First-principles data

With rVV10, we obtain for a neutral sulfur vacancy defect (site 5 of 10) in trigonal Hf3ZrTaS10 (No. 156) (pure-element reservoirs, 45-atom supercell) a ΔEf of 3.60 eV.
With AM05, we obtain for a (10-10) slab of LiLaAg2P2 (≈15-Å-thick layer, indices in the ordered crystal's lattice basis) an electron affinity of 4.34 eV.
With DFT-PBEsol, we obtain for an antimony dopant on a palladium site in CsCl-type PdAl (substituted fraction x = 1/16) a mean density of states in a window of roughly ±0.4 eV centred on EF of 0.291 states/eV per atom.
With DFT-r2SCAN, we obtain for a lutetium dopant on a lanthanum site in delafossite LaCuO2 (substituted fraction x = 1/8) an energy of substitution of 0.10 eV.
Calculations on a germanium dopant on an aluminum site (5-fold site) in tetragonal LaAl3Si (No. 107) (substituted fraction x = 1/15) with DFT-PBEsol yield an energy of substitution of -0.27 eV.
With r2SCAN+rVV10, we obtain for rhombohedral CrGa2AlO6 (No. 146) a maximum local spin moment of 2.555 μ_B.
Calculations on the (0001) surface plane of rhombohedral ZrTi2Ni9 (No. 166) (slab thickness = 12.5 Å) with DFT-PBEsol yield an E_surf of 2.54 J/m2.
With DFT-r2SCAN, we obtain for a silicon dopant on a bismuth site (site 2 of 2) in rhombohedral LaScBi2O6 (No. 146) (substituted fraction x = 1/6) a mean dopant–neighbour distance over the 6 closest atoms of 1.822 Å.
With DFT-r2SCAN, we obtain for a neutral hydrogen interstitial defect in hexagonal Zr4AuSnC2 (No. 187) (supercell of 32 atoms) a mean density of states in a window of roughly ±0.4 eV centred on EF of 0.486 states/eV per atom.
Calculations on the (001) surface plane of orthorhombic Sc2ZnN (No. 63) (slab thickness = 6.6 Å) with optB88-vdW (remark: doubtful: it includes the strain energy of another functional's geometry) yield an E_surf of 1.67 J/m2.
Calculations on ScHf2N3 (P-3m1) with mBEEF yield a mean density of states in a window of roughly ±0.2 eV centred on EF of 0.244 states/eV per atom.
With HSE06+D3(BJ), we obtain for an antimony dopant on a selenium site (site 1 of 3) in hexagonal TaW3S2Se6 (No. 187) (substituted fraction x = 1/18) a mean density of states in a window of roughly ±0.4 eV centred on EF of 0.132 states/eV per atom.
Calculations on Nb substituting for Mo (site 1 of 2) in alpha-NiMoO4 (C2/m) (1 in 4) with DFT-HSE06 yield a calculated widest DOS gap near the Fermi level EF of 2.907 eV, a calculated energy of the lowest unoccupied state relative to the highest occupied state of 0.000 eV, a total spin magnetic moment of the cell of 7 μ_B and a maximum local spin moment of 1.705 μ_B. In experiments on undoped NiMoO4 (monoclinic alpha-NiMoO4, C2/m), the band gap is 2.35 eV (powder, UV-Vis absorption).
With DFT-r2SCAN, we obtain for the (111) surface plane of cubic MnIr3 (No. 221) (slab thickness = 8.7 Å) a total magnetic moment per atom of 0.77 μB per atom.
Calculations on the (010) surface plane of triclinic CsVSSe2 (No. 2) (slab thickness = 13.1 Å) with DFT-HSE06 yield a total magnetic moment per atom of 0.30 μB per atom.
Calculations on a neutral Br interstitial in Rb4AuBr3 (Cmmm) (32-atom cell) with RS-DDH (remark: doubtful) yield a calculated widest DOS gap near the Fermi level EF of 2.582 eV.
Calculations on rhombohedral Zr8Ga4BC3 (No. 166) with DFT-r2SCAN yield a mass per unit volume of 6.397 g/cm^3, a ⟨dNN⟩ of 2.476 Å, a unit-cell parameter a of 6.707 Å, a c-axis lattice parameter of 21.10 Å, an average nearest-neighbor distance around C (CN = 6) of 2.316 Å and an average nearest-neighbor distance around B (CN = 6) of 2.348 Å.
With HSEsol, we obtain for the (100) surface of GaAl2N3 (C2/m) (12.3 Å film) a calculated smallest valence-to-conduction band gap at the same k-point of 3.205 eV. In the lab, GaAl2N3 (alloy, P63mc) shows a band gap of 4.87 eV (film, optical transmittance and reflectance).
Calculations on a (001) slab of AuCuIn (thickness ≈ 14 Å, indices referred to the ordered cell, Al substituted for the outermost In) with DFT-PBEsol (remark: doubtful) yield a mean density of states in a window of roughly ±0.2 eV centred on EF of 0.340 states/eV per atom.
With DFT-PBEsol, we obtain for a (10-10) slab of Sc3RuPt2 (around 12 Å thick, {211} surface in the parent cubic setting, substitutional Pd on the outermost Pt sites) a vacuum work function of 3.45 eV.
Calculations on fcc Co with SCAN yield a total magnetic moment per atom of 1.80 μB per atom. Measurements on it find a saturation moment per atom of 1.753 μB (fcc, 0 K).
With DFT-r2SCAN, we obtain for the (100) surface plane of tetragonal Cd4FeOSe4 (No. 82) (slab thickness = 18.1 Å) a total magnetic moment per atom of 0.40 μB per atom.
Calculations on Nb2PdAl3 (P63/mmc) with MACE-MPA-0 (machine-learned potential) yield an atomic volume of 15.9 Å³/atom.
With SCAN+rVV10, we obtain for the (100) surface of CaTi2Ga4 (I4/mmm) (10.2 Å film) (remark: doubtful: it includes the strain energy of another functional's geometry) an E_surf of 1.73 J/m2.
Calculations on a neutral Se interstitial in Mg2Pb5S4Se3 (R3m) (42-atom cell, from the pure elements) with PET-OMAD-S (machine-learned potential) yield a ΔEf of 1.62 eV.
Calculations on the (11-20) surface plane of hexagonal ZrFeSb (No. 186) (slab thickness = 10.8 Å) with DFT-HSE06 yield a calculated band-gap energy of 0.00 eV.
With optB88-vdW, we obtain for monoclinic Cu3Al2InSe6 (No. 5) a conduction-band effective mass of 0.15 m_e.
Calculations on a nitrogen dopant on a sulfur site (next to 1 Cu and 3 In) in rhombohedral CuInS2 (No. 160) (substituted fraction x = 1/14) with MACE-MPA-0 (machine-learned potential) yield an energy of substitution of 1.35 eV.
Calculations on CoNiCu4 (P3m1) with DFT-PBEsol yield an atomic volume of 11.0 Å³/atom.
Calculations on the (110) surface plane of orthorhombic Pt3Ni (No. 47) (slab thickness = 6.6 Å) with HSE12 (remark: doubtful: it includes the strain energy of another functional's geometry) yield an E_surf of 1.42 J/m2.
Calculations on a (110) slab of YPd2Sn (ca. 7 Å thick, outermost palladium exchanged for nickel) with TASK yield a vacuum work function of 3.01 eV.
Calculations on a gallium dopant on an indium site (next to 3 As and 1 P) in CuPt-ordered InP0.5As0.5 (substituted fraction x = 1/14) with MS2 (remark: doubtful: it includes the strain energy of another functional's geometry) yield an energy of substitution of -0.28 eV.